First-principles data

Within r²SCAN, AgGaO5S (space group #15) is found to have a theoretical E_g of 2.58 eV. Within HSE06, Au2NiSi (space group #119) is found to have a density of states within about 0.2 eV of the Fermi energy of 0.369 states/eV per atom and a mean Fermi speed of 6.627 10⁵ m/s. cubic CaGeO3 perovskite was studied in LDA, where its volume equals 10.3 Å³/atom. When CaGeO3 (Pnma) is measured, the volume is 10.32 Å³/atom (diffraction). Ag5Pt (space group #65) was studied in r²SCAN, where its volume equals 16.8 Å³/atom. Within rMS-RPBEl, IrRhY2 (space group #225) is found to have a theoretical E_g of 0.00 eV. Within r²SCAN, HfTiO4 (space group I41md) (+2.4% uniaxial strain along [001]) is found to have a strain energy per atom of 7.909 meV/atom and a uniaxial stress σ (positive in tension) of 9.061 GPa. AsTa3 (space group #223) was studied in HSE06, where its Voigt-Reuss-Hill Poisson ratio ν_VRH equals 0.291, its polycrystalline P-wave velocity equals 4.694 km s⁻¹, its S-wave velocity of the polycrystalline material equals 2.547 km s⁻¹ and its Debye temperature from elastic constants equals 330.3 K. Co2In3Ti3 (space group #189) was studied in MACE-MPA-0 (machine-learned potential), where its elastic stiffness coefficient c44 equals 52.66 GPa, its Voigt-Reuss-Hill Poisson ratio ν_VRH equals 0.311, its polycrystalline P-wave velocity equals 5.040 km s⁻¹, its S-wave velocity of the polycrystalline material equals 2.640 km s⁻¹ and its Debye temperature from elastic constants equals 344.5 K.